Benchmark for half-Heusler MgCuSn

Volume. Calculations give 19.68 Å³/atom with PET-MAD-S 1.6 (machine-learned potential), 19.39 Å³/atom with MS2, 19.64 Å³/atom with r2SCAN+SOC, 19.47 Å³/atom with AM05+SOC, 19.79 Å³/atom with TPSS, 20.32 Å³/atom with PBE, 19.42 Å³/atom with r2SCAN+rVV10, 20.24 Å³/atom with PW91, 19.65 Å³/atom with r2SCAN, 18.67 Å³/atom with LDA, 19.38 Å³/atom with PET-OMAD-S (machine-learned potential), 19.34 Å³/atom with SCAN, 19.44 Å³/atom with PBEsol and 19.91 Å³/atom with PBE+D3(BJ). In the lab it is 20.09 Å³/atom (diffraction).

Lattice constant a. Calculations give 6.248 Å with PBE, 6.176 Å with r2SCAN and 6.156 Å with PBEsol. In the lab it is 6.22 Å.